First-principles data

DFT-PBE gives LuGa$_{2}$AlO$_{6}$ in R3 a hole effective mass (harmonic mean over directions) of 2.586 mₑ, a modulus of rigidity (Hill average) of 77.25 GPa, a modulus of elasticity (Hill average) of 201.6 GPa, a C$_{11}$ of 323.6 GPa and a C$_{12}$ of 154.0 GPa.
DFT-PBE predicts that lead zirconate in Pnma (remark: doubtful) has a hole effective mass (harmonic mean over directions) of 0.781 mₑ.
DFT (r2SCAN) predicts that molybdenum phosphide in P6$_{3}$/mmc has a DOS within ~0.4 eV of E$_{F}$ of 0.413 states/eV per atom.
DFT-PBE gives CrFeB2 in I41md (+1% uniaxial strain along [110]) a cell volume per atom of 8.3 A^3/atom.
DFT-PBEsol gives KInOSe in Pmm2 a cell volume per atom of 25.6 A^3/atom.
DFT-PBE gives Ca$_{4}$Ni$_{19}$In$_{5}$ in Pm a cell volume per atom of 14.9 A^3/atom.
r²SCAN+rVV10 predicts that orthorhombic magnesium germanium nitride in Pna2$_{1}$ (-3% biaxial strain in the (001) plane, other dimensions held) has a hole effective mass (harmonic mean over directions) of 0.695 mₑ.
mBJ predicts that MgZn$_{2}$O$_{3}$ in Cmc2$_{1}$ (remark: doubtful) has a hole effective mass (harmonic mean over directions) of 1.387 mₑ.
PBE+D3(BJ) gives TiSTe in P6$_{3}$mc a bulk modulus K of 38 GPa.
DFT-PBEsol gives zinc-blende cadmium selenide (+0.75% biaxial strain in the (111) plane) a cell volume per atom of 28.5 A^3/atom. Measurements on unstrained CdSe (P63mc) find a volume of 28.05 Å³/atom (diffraction).
optB88-vdW predicts that 3R-WS2 in R3m has a theoretical minimum direct band gap of 1.802 eV. Measurements on WS2 (R3m) find a smallest direct gap of 2.06 eV (3R, 77 K, A exciton transition energy, exciton binding not added).
PBE+D3(BJ) gives a sheet of PbO (+0.5% uniaxial strain along a shortest lattice vector) a theoretical minimum direct band gap of 2.895 eV.
DFT-PBEsol predicts that TaW$_{2}$Mo in Pmmm has a cell parameter a of 3.176 angstrom, a lattice constant b of 4.476 angstrom, a lattice parameter c of 4.505 angstrom, a crystallographic density D$_{x}$ of 16.71 g/cm^3 and an avg. NN distance r$_{NN}$ of 2.744 angstrom.
PET-OMat-S (machine-learned potential) predicts that ordered Ti$_{0.25}$Zr$_{0.5}$Hf$_{0.25}$Si in Pmm2 (remark: without LO-TO splitting) has a maximum zone-center phonon frequency (no LO-TO splitting) of 362 cm-1.
DFT-PBE predicts that HfSnS$_{4}$ in R$\bar{3}$m has a DOS within ~0.2 eV of E$_{F}$ of 0.570 states/eV per atom.
TASK predicts that rock-salt germanium selenide has a theoretical minimum direct band gap of 0.266 eV. When GeSe (Pnma) is measured, the smallest direct gap is 1.15 eV (single crystal, room-temperature absorption).
DFT-PBEsol gives KNbO3 in Amm2 (+2% biaxial strain in the (100) plane) a cell volume per atom of 13.2 A^3/atom. In experiments on unstrained KNbO3 (Amm2), the volume is 12.94 Å³/atom (diffraction).
DFT-PBE gives Ti$_{2}$Si$_{2}$N$_{4}$SO in Cm (-1.5% biaxial strain in the (001) plane) a cell parameter a of 5.256 angstrom, a lattice constant b of 9.708 angstrom, a lattice parameter c of 5.200 angstrom, a crystallographic density D$_{x}$ of 3.247 g/cm^3, an avg. NN distance r$_{NN}$ of 1.788 angstrom and a distance from titanium to the closest atom in its first coordination shell of 1.860 angstrom.
DFT-PBEsol gives hcp Al in P63/mmc a cell volume per atom of 16.3 A^3/atom. Experimentally, Al (Fm-3m) has a volume of 16.41 Å³/atom (diffraction).
PET-OMAD-S (machine-learned potential) predicts that iridium (at 10 GPa) has a cell volume per atom of 13.7 A^3/atom. In experiments on Ir (Fm-3m) at ambient pressure, the volume is 14.15 Å³/atom (diffraction).
PET-OMat-S (machine-learned potential) gives ZrTiSiGe in Pmm2 (remark: without LO-TO splitting) a maximum zone-center phonon frequency (no LO-TO splitting) of 361 cm-1.
MACE-MPA-0 (machine-learned potential) gives ZrNbC$_{2}$ in R$\bar{3}$m a formation energy per atom of -0.75 eV atom⁻¹.
DFT (LDA) predicts that Na$_{2}$CdSnSe$_{4}$ in C2/m (-1.5% biaxial strain in the (010) plane) has an E$_{strained}$ − E$_{unstrained}$ of 2.740 meV per atom and a mean in-plane normal stress in the tension-positive convention of -1.312 GPa.
DFT-PBE predicts that a freestanding sheet of NbMoS$_{4}$ has a work function φ of 6.00 eV.
GFN1-xTB (tight binding) predicts that Ga$_{2}$InP$_{2}$As in Imm2 (-2.4% uniaxial strain along [100]) has a cell volume per atom of 23.4 A^3/atom.
DFT (r2SCAN) predicts that a sheet of PtTe2 (+2.25% uniaxial strain along a shortest lattice vector) has an ionization potential of 4.88 eV.
PET-OMAD-S+D3(BJ) (machine-learned potential) gives ordered Sn$_{0.2}$Si$_{0.8}$C in P3m1 a C$_{44}$ of 121.4 GPa, a ν$_{VRH}$ of 0.201, a Vickers hardness H$_{V}$ from an empirical formula of 22.46 GPa, a polycrystalline P-wave velocity of 9.598 km/s, a transverse acoustic velocity v$_{T}$ in polycrystalline form of 5.870 km/s and an elastic-constant Debye temperature T$_{D}$ of 862.5 K.
DFT-PBEsol predicts that WTeO$_{6}$ in Fm$\bar{3}$m has a formation energy per atom of -1.49 eV atom⁻¹.
DFT (r2SCAN) predicts that magnesium titanate in R$\bar{3}$ (on the lattice of MgSiO3) has a C$_{33}$ of 447.1 GPa and a C$_{44}$ of 133.6 GPa.
DFT-PBEsol gives Al$_{2}$NP in Pmc2$_{1}$ a theoretical energy gap of 0.49 eV.
PET-MAD-S 1.6 (machine-learned potential) gives TiGeO4 in Cmmm (on the lattice of ZrGeO4) a softest optical mode frequency at q = 0 (negative if unstable) of -149.2 cm-1.
r²SCAN+rVV10 gives simple cubic arsenic a cell volume per atom of 19.7 A^3/atom. Experimentally, As (R-3m) has a volume of 21.52 Å³/atom (299 K, diffraction).